First-principles data

In2GaAlN4 (space group I-4, no. 82); DFT-PBEsol; calculated widest DOS gap near the Fermi level EF: 0.949 eV; calculated occupied-unoccupied gap: 0.949 eV
half-Heusler ScPtSb; mBJ; calculated widest DOS gap near the Fermi level EF: 0.765 eV; calculated occupied-unoccupied gap: 0.765 eV
MoSn2 (space group P6222, no. 180); revPBE; calculated widest DOS gap near the Fermi level EF: 0.227 eV; calculated occupied-unoccupied gap: 0.227 eV
2H-tungsten ditelluride, ε_biaxial = -1.5%, strain plane (0001); HSE06@PBE; calculated widest DOS gap near the Fermi level EF: 1.022 eV; calculated occupied-unoccupied gap: 1.022 eV; vs measured: WTe2 (6-layer polytype, Pmn21): band gap 0.03 eV (film, doped, 2 layers, 10 K, ARPES)
Pb3ZrTi2O9 (space group Pmm2, no. 25); DFT-PBEsol; calculated widest DOS gap near the Fermi level EF: 2.035 eV; calculated occupied-unoccupied gap: 2.035 eV
Mg4SSe2Te (space group Cm, no. 8), neutral V_S, 32-atom supercell; HSE06@PBE; calculated widest DOS gap near the Fermi level EF: 2.324 eV; calculated occupied-unoccupied gap: 2.324 eV
Ge6SeTe5 (space group Cm), neutral Te vacancy (site 1 of 5), 36-atom cell; DFT-r2SCAN; calculated widest DOS gap near the Fermi level EF: 0.277 eV; calculated occupied-unoccupied gap: 0.277 eV
Ir2Se3 (space group Pbcn); HSEsol; calculated widest DOS gap near the Fermi level EF: 0.914 eV; calculated occupied-unoccupied gap: 0.914 eV
ordered Ge1.5Si1.5N4 (space group C2, no. 5), Bi_Si (site 2 of 2), 1 of 6 replaced; DFT-r2SCAN (remark: doubtful: two programs disagree under PBEsol); calculated widest DOS gap near the Fermi level EF: 1.082 eV
ordered HfS0.5Se1.5 (space group P3m1, no. 156), neutral S_Hf (next to 6 Se), 24-atom supercell; PBE0@PBE; calculated widest DOS gap near the Fermi level EF: 1.730 eV; calculated occupied-unoccupied gap: 1.730 eV; vs measured: undoped HfS0.5Se1.5 (alloy, P-3m1): band gap 1.35 eV (300 K, optical absorption edge)
LiBaGaF6 (space group P312, no. 149); HSE06@PBE; calculated widest DOS gap near the Fermi level EF: 8.310 eV; calculated occupied-unoccupied gap: 8.310 eV
ZnIn2Se4 (space group I-4), Mg substituting for Zn, under +0.75% of biaxial strain in the (001) plane, 1 in 5; HSE06@PBE; calculated widest DOS gap near the Fermi level EF: 1.857 eV; calculated occupied-unoccupied gap: 1.857 eV; vs measured: undoped ZnIn2Se4 (I-4): band gap 1.82 eV
ilmenite-type magnesium metasilicate; HSE06@PBE; calculated widest DOS gap near the Fermi level EF: 8.435 eV; calculated occupied-unoccupied gap: 8.435 eV; vs measured: MgSiO3 (enstatite, Pbca): band gap 8.8 eV (300 K, normal-incidence specular reflectance)
MnAlO3 (space group P-1, no. 2); DFT-HSE06; calculated widest DOS gap near the Fermi level EF: 3.468 eV; calculated occupied-unoccupied gap: 3.468 eV; largest atomic spin magnetic moment: 3.261 Bohr magnetons
Ge2Si3 (space group Cm); DFT-r2SCAN (remark: doubtful: the k-points may have missed a band edge, or a crossing of bands); calculated widest DOS gap near the Fermi level EF: 0.876 eV; calculated occupied-unoccupied gap: 0.876 eV
cadmium bromide (CdBr2), Au_Cd in a sheet, 1 of 12 replaced; DFT-HSE06; calculated widest DOS gap near the Fermi level EF: 2.010 eV; calculated occupied-unoccupied gap: 1.552 eV; total spin magnetic moment of the cell: 1 Bohr magnetons; largest atomic spin magnetic moment: 0.401 Bohr magnetons
magnesium hydride (MgH2) (space group Imma, no. 74); B3LYP; calculated widest DOS gap near the Fermi level EF: 4.617 eV; calculated occupied-unoccupied gap: 4.617 eV
SnGe4STe4 (space group Cm); HSE06@PBE (remark: doubtful: the k-points may have missed a band edge, or a crossing of bands); calculated widest DOS gap near the Fermi level EF: 1.062 eV; calculated occupied-unoccupied gap: 1.062 eV
InGa2Al3As6 (space group P1, no. 1), Sb_As (site 4 of 6), 1 of 12 replaced; revPBE+D3(BJ); calculated widest DOS gap near the Fermi level EF: 0.559 eV; calculated occupied-unoccupied gap: 0.559 eV
InAl2Sb3 (space group P1, no. 1); HSE03; calculated widest DOS gap near the Fermi level EF: 1.363 eV; calculated occupied-unoccupied gap: 1.363 eV
Ga5AlN6 (space group P31m); HSE06@PBE; calculated widest DOS gap near the Fermi level EF: 3.605 eV; calculated occupied-unoccupied gap: 3.605 eV
SnC (space group P63mc), Ga substituting for Sn (site 2 of 2), 1 in 16; DFT (LDA); calculated widest DOS gap near the Fermi level EF: 1.637 eV; calculated occupied-unoccupied gap: 0.000 eV
digallium pentatelluride (Ga2Te5) (space group I4/m, no. 87), neutral V_Ga, 28-atom supercell; DFT-PBEsol; calculated widest DOS gap near the Fermi level EF: 0.607 eV; calculated occupied-unoccupied gap: 0.000 eV; vs measured: Ga2Te5 (I4/m): smallest direct gap 1.36 eV (film, optical absorption corrected for scattering)
BiSbTe3, As_Te (next to 2 Bi and 1 Sb) in a sheet, 1 of 12 replaced; optB88-vdW; calculated widest DOS gap near the Fermi level EF: 0.880 eV; calculated occupied-unoccupied gap: 0.000 eV
ordered Mg0.5Zn0.5F2 (space group Cmmm, no. 65); HSE06@PBE; calculated widest DOS gap near the Fermi level EF: 7.671 eV; calculated occupied-unoccupied gap: 7.671 eV
Ga2PAs (space group Pmn21), C substituting for P, 1 in 8; DFT-PBEsol; calculated widest DOS gap near the Fermi level EF: 0.968 eV; calculated occupied-unoccupied gap: 0.000 eV; vs measured: undoped GaP0.5As0.5 (alloy, F-43m): band gap 2.05 eV
zinc-blende gallium arsenide (space group F-43m, no. 216); PBE0@PBE; calculated widest DOS gap near the Fermi level EF: 1.900 eV; calculated occupied-unoccupied gap: 1.900 eV; vs measured: band gap 1.42 eV (zincblende, 298 K)
InGa2Al3N6 (space group P3m1, no. 156); PBEsol0; calculated widest DOS gap near the Fermi level EF: 3.112 eV; calculated occupied-unoccupied gap: 3.112 eV
tantala (Ta2O5) (space group Cmmm, no. 65), P_O (site 1 of 3), 1 of 20 replaced; DFT (LDA); calculated widest DOS gap near the Fermi level EF: 0.637 eV; calculated occupied-unoccupied gap: 0.000 eV; vs measured: undoped Ta2O5 (Amm2): band gap 4.0 eV (powder, diffuse reflectance)
CdZn3S2Se2 (space group Cm), neutral Se interstitial, under +2.4% of biaxial strain in the (11-20) plane (on the ordered crystal's own axes), 32-atom cell; HSE06@PBE; calculated widest DOS gap near the Fermi level EF: 1.898 eV; calculated occupied-unoccupied gap: 1.898 eV
indium monosulfide (InS), sheet; DFT-PBE; calculated widest DOS gap near the Fermi level EF: 2.009 eV; calculated occupied-unoccupied gap: 2.009 eV
K3NbO8 (space group I-42m, no. 121), neutral V_K (12-fold site), 24-atom supercell; HSEsol; calculated widest DOS gap near the Fermi level EF: 3.726 eV; calculated occupied-unoccupied gap: 0.000 eV; total spin magnetic moment of the cell: 1 Bohr magnetons; largest atomic spin magnetic moment: 0.128 Bohr magnetons